As2 Ga3 N1 (P3m1, No. 156) by PET-OMat-S (machine-learned potential) => bulk elastic modulus 72 GPa
trigonal Se by revPBE+D3(BJ) => bulk elastic modulus 35 GPa [measured: bulk modulus = 8.3 GPa (298 K)]
Ga4AlPSb4 (Cm) by PET-MAD-S 1.6 (machine-learned potential) => bulk elastic modulus 53 GPa
AlN (F-43m) by AM05 => bulk elastic modulus 201 GPa [measured: AlN (wurtzite, P63mc): bulk modulus = 210 GPa (derived from measured elastic constants)]
ordered AlSe0.75S0.25 (P3m1, No. 156) by PBE+D3(BJ) => bulk elastic modulus 31 GPa
Se1 Zn1 (P6_222, No. 180) by PBE+D3(BJ) => bulk elastic modulus 70 GPa [measured: Se1 Zn1 (F-43m): bulk modulus = 62.5 GPa]
fluorite-type CoSi2 by MACE-MPA-0 (machine-learned potential) => bulk elastic modulus 194 GPa [measured: CoSi2 (Fm-3m): bulk modulus = 158 GPa (298 K, 660 A film on Si(100), from fitted C11 and C12, Brillouin scattering)]
cubic NaNbO3 by PBE+D3(BJ)-ATM => bulk elastic modulus 188 GPa [measured: NaNbO3 (Pbcm): bulk modulus = 157.5 GPa (298 K)]
Cd1 Mg3 Te6 Zn2 (P3m1, No. 156) by PBE => bulk elastic modulus 37 GPa
NbP (P63/mmc) by PET-OMAD-S (machine-learned potential) (remark: doubtful: it relaxed to a cell whose proportions differ from the given one's by over 8%) => bulk elastic modulus 165 GPa [measured: NbP (I41md): bulk modulus = 207 GPa (synchrotron XRD in a diamond anvil cell)]
S1 Se1 Sn1 (P3m1, No. 156), on the lattice of ZrSSe by PBE+D3(BJ) => bulk elastic modulus 44 GPa
InAlSb2 (R3m) by PBEsol => bulk elastic modulus 48 GPa
La1 O3 Y1 (P3m1, No. 156) by LDA => bulk elastic modulus 145 GPa
ordered Sr0.5Ca0.5 (R-3m, No. 166) by PET-OMat-S (machine-learned potential) => bulk elastic modulus 13 GPa
Co3 Pd1 Si4 (Pm, No. 6) by PET-OMat-S (machine-learned potential) => bulk elastic modulus 175 GPa
La5YO9 (P3m1) by SevenNet-l3i5 (machine-learned potential) => bulk elastic modulus 114 GPa